With GLLB-SC, we obtain for SnZrS₃Te (P1, #1) (superlattice with a 1 + 1 repeat) a directional harmonic mean hole mass ⟨1/mh*⟩⁻¹ of 1.665 m_0.
With PET-OMAD-S (machine-learned potential), we obtain for Au2CuPdIn3Sn (Pm) (2 + 2 superlattice) a B0 of 86 GPa.
With LAK, we obtain for Tl₄EuSr (P6̄m2, #187) (superlattice with a 1 + 1 repeat) (remark: doubtful) a DOS within ~0.4 eV of EF of 0.459 states/eV per atom and a spin polarization P close to the Fermi level of 59.08 %.
Calculations on a sheet of PtSe2 (two layers, turned 180°, Se over Se) with HSEsol yield a theoretical Eg of 1.40 eV.
Calculations on a two-dimensional crystal of Bi₂SeTe₂ (double layer, interlayer rotation 180°, Te at the Bi top site) with LDA (remark: doubtful) yield an EA of 4.85 eV.
With PBE, we obtain for Eu₂STe (P4/mmm, #123) a DOS within ~0.4 eV of EF of 0.198 states/eV per atom, a spin polarization P close to the Fermi level of 83.03 % and a maximum atom-resolved spin moment of 7.043 μB.
With Stillinger-Weber (force field), we obtain for Cd₂Zn₂S₂TeSe (Fmm2, #42) (superlattice with a 1 + 1 repeat) a G_VRH of 32.96 GPa, a VRH Young's modulus of 84.73 GPa, a highest zone-center phonon frequency of the computed cell of 420.3 cm^-1, a Hill-averaged Poisson ratio of 0.285, a vL (polycrystal) of 4.604 km s⁻¹ and a shear sound speed (polycrystalline) of 2.523 km s⁻¹.
Calculations on a two-dimensional crystal of BiSbTe₃ with PBE+D3 (remark: doubtful) yield an EA of 4.31 eV.
With SCAN, we obtain for Nb₂Ta₂AsP₃ (Cm, #8) (superlattice with a 1 + 1 repeat) (remark: doubtful: it includes the strain energy of another functional's geometry) a formation energy per atom of -0.93 eV/atom.
With HSE06@PBE, we obtain for MgCaAsBr (Pmm2, #25) a theoretical Eg of 1.74 eV.
Calculations on a two-dimensional crystal of MoSeTe (bilayer, parallel stacking, Te over Se) with vdW-DF yield an adhesion energy between the two layers of 0.213 J/m2.
With PBE, we obtain for Ni₂PtPdCo₂ (P3m1, #156) (superlattice with a 1 + 1 repeat) a DOS within ~0.4 eV of EF of 1.162 states/eV per atom, a spin polarization P close to the Fermi level of -64.63 % and a maximum atom-resolved spin moment of 1.843 μB.
With PBE, we obtain for Cd₂ZnMgSe₄ (Pm, #6) (superlattice with a 1 + 1 repeat) an electron band mass of 0.10 m_0.
Calculations on K4Ag2AsP (Amm2) (1 + 1 superlattice) with r²SCAN yield a ρ of 3.430 g cm⁻³, an average distance from each atom to its closest neighbor of 2.917 Å, a cell length a of 5.976 Å, a unit cell dimension b of 9.910 Å, a lattice constant c of 7.816 Å and an average distance from As to its 2 nearest neighbors of 2.541 Å.
Calculations on a sheet of GaSe (two layers, parallel, Se over Se) with r2SCAN+D3(BJ) yield a theoretical minimum vertical band gap of 2.269 eV.
With rev-vdW-DF2, we obtain for a two-dimensional crystal of GeSb₂Te₄ (remark: doubtful) an E_vac − E_VBM of 4.76 eV.
With MACE-MPA-0 (machine-learned potential), we obtain for Cu₃NiIr₄ (P2, #3) a formation energy per atom of 0.10 eV/atom.
With PBE, we obtain for CoRhRuTi (Pmmm, #47) a volume of 13.4 A^3/atom.
With r²SCAN, we obtain for NbC (P6̄m2, #187) a ρ of 7.511 g cm⁻³, an average distance from each atom to its closest neighbor of 2.273 Å, a cell length a of 3.057 Å, a lattice constant c of 2.866 Å and an average distance from C to its 6 nearest neighbors of 2.273 Å. As measured, NbC (cubic, Fm-3m) has a density of 7.82 g/cm³ (298 K).
Calculations on a two-dimensional crystal of NbSSe (bilayer, one layer rotated by 180°, Se at the hollow site) with PBE+D3(BJ) yield a cell length a of 3.364 Å, an average distance from each atom to its closest neighbor of 2.507 Å, a vertical height h between the lowest and highest atoms of 9.217 Å and a center-to-center interlayer distance of 5.970 Å.
With PET-OMat-S (machine-learned potential), we obtain for CrHfN₂ (P3̄m1, #164) a volume of 10.7 A^3/atom.
With LDA, we obtain for a two-dimensional crystal of NbSe₂ (bilayer, 180° twist, Se on top of Se) a DOS within ~0.2 eV of EF of 0.878 states/eV per atom and an adhesion energy between the two layers of 0.158 J/m2.
Calculations on a two-dimensional crystal of GaInSSe with PBE+D3(BJ) yield an EA of 4.50 eV.
Calculations on δ-HfN with PBE yield a cell length a of 4.534 Å, a ρ of 13.71 g cm⁻³, an average distance from each atom to its closest neighbor of 2.267 Å and an average distance from N to its 6 nearest neighbors of 2.267 Å. Experiment gives HfN (Fm-3m) a = 4.521 Å (rocksalt, diffraction) and a density of 13.84 g/cm³ (fcc, theoretical density).